We ran PBE+D3(BJ) on a 2D sheet of 2H-WSSe (P63mc) (3-layer) and found that its calculated band gap is 0.4 eV. Measurements on WSSe (P3m1) find an optical gap of 1.9 eV (film, 1 layer, 0 K, photoluminescence). When monoclinic GeSiO4 (C2) is calculated with HSE06@PBE, the calculated band gap is 6.4 eV. We ran MS2 on the (100) surface plane of tetragonal HfO2 (P42/nmc) (7.0 Å thick film) and found that its calculated band gap is 4.0 eV. In the lab, bulk HfO2 (monoclinic, P21/c) shows a band gap of 5.54 eV (single crystal, optical measurement quoted from earlier work). We ran HSEsol on corundum-type In2O3 (R-3c) and found that its calculated band gap is 2.3 eV. In the lab, it shows a band gap of 3.0 eV (corundum type, approximate). We ran GGA-PBE on monoclinic YTaSe3S3 (Pm) and found that its calculated band gap is 0.0 eV. We ran HSE06@PBE on monoclinic LuNbO4 (P2/c) and found that its calculated band gap is 5.4 eV. When the (11-20) surface plane of rhombohedral RhF3 (R-3c) (9.8 Å thick film) is calculated with GGA-PBEsol (remark: doubtful: the gap is so narrow that the bands may be crossed or inverted), the calculated band gap is 0.1 eV. We ran WC on the (11-20) surface plane of wurtzite ZnSe (4.0 Å thick film) and found that its calculated band gap is 3.0 eV. Experiment gives bulk ZnSe (wurtzite, P63mc) a band gap of 2.83 eV. We ran GGA-PBEsol on a sheet of SiC (P-6m2) (3 layers) and found that its calculated band gap is 2.0 eV. Experiment gives bulk SiC (6H) a band gap of 3.0 eV (indirect, approximate). We ran PBE+D3(BJ) on the (010) surface plane of monoclinic Ga3P2As (Cm) (11.7 Å thick film) and found that its calculated band gap is 1.1 eV. We ran HSE06+D3(BJ)-ATM on monoclinic Mg2InAl3O8 (Cm) and found that its calculated band gap is 4.5 eV. When the (10-10) surface plane of trigonal Sc2InAl3N6 (P31m) (9.8 Å thick film) is calculated with GGA-PBEsol, the calculated band gap is 2.1 eV. When the (001) surface plane of monoclinic LiScTe4 (P21/c) (10.4 Å thick film) is calculated with GGA-PBE, the calculated band gap is 0.5 eV. We ran HSE06 hybrid DFT on rhombohedral CuGaSTe (R3m) (remark: doubtful: the step to a band edge, which was taken from another method's bands, may not hold here) and found that its calculated band gap is 0.9 eV. When the (001) surface plane of monoclinic RhNi2Al3 (C2/m) (18.7 Å thick film) is calculated with GGA-PBE, the calculated band gap is 0.0 eV. When orthorhombic GaAl2As3 (Imm2) is calculated with GGA-PBE, the calculated band gap is 1.2 eV. When the (110) surface plane of orthorhombic CoPt2Ni (Pmmm) (4.4 Å thick film) is calculated with r2SCAN meta-GGA, the calculated band gap is 0.0 eV. When the (100) surface of AlCu (C2/m) (11.3 Å film) is calculated with r2SCAN+D3(BJ), the calculated band gap is 0.0 eV. When bulk AlCu (body-centered orthorhombic) is measured, the band gap is 0 eV (metallic, no gap). When a 2D sheet of rhombohedral InGaSe2 (R3m) (4-layer) is calculated with PBE0@PBE, the calculated band gap is 1.9 eV. When monoclinic BeCd2ZnSe4 (Pm) is calculated with TASK, the calculated band gap is 2.4 eV. When a (11-20)-oriented slab of NbSiC2 (~8 Å thick, outermost Nb replaced by Ti) is calculated with GGA-PBEsol, the calculated band gap is 0.0 eV. We ran PBE+D3(BJ) on the (110) surface plane of orthorhombic AgPAsI (Pmm2) (5.5 Å thick film) and found that its calculated band gap is 0.4 eV. When monoclinic PtPdNi2Si3Ge (Pm) is calculated with r2SCAN meta-GGA, the calculated band gap is 0.0 eV. We ran HSE06@PBE on Na3Li3Cl4I2 (P2/m) and found that its calculated band gap is 4.0 eV. We ran AM05 on a (11-20)-oriented slab of NiAs (~7 Å thick, outermost Ni replaced by Fe) and found that its calculated band gap is 0.0 eV. We ran SCAN on the (10-11) surface plane of rhombohedral As3P (R-3m) (16.2 Å thick film) and found that its calculated band gap is 0.0 eV. We ran HSE06@PBE on a 2D sheet of beta-CdH2O2 (1L nanosheet) and found that its calculated band gap is 3.9 eV. In the lab, CdH2O2 (P-3m1) shows a band gap of 4.45 eV (nanostructure, 40 nm, optical absorption). We ran GGA-PBEsol on the (110) surface plane of tetragonal Co2PtNiAl4 (P4/mmm) (6.0 Å thick film) and found that its calculated band gap is 0.0 eV. When a 2D sheet of Hf3SeS4Te is calculated with GGA-PBE, the calculated band gap is 0.8 eV. When a sheet of SnPtS4 (C2/m) (1 layer) is calculated with PBE+D3(BJ), the calculated band gap is 1.2 eV. We ran TPSS on chalcopyrite ZnSiP2 (I-42d) and found that its calculated band gap is 1.4 eV. Measurements on it find a band gap of 2.07 eV (chalcopyrite). When the (010) surface plane of orthorhombic CoNiB2 (Pmc21) (7.8 Å thick film) is calculated with GGA-PBE, the calculated band gap is 0.0 eV.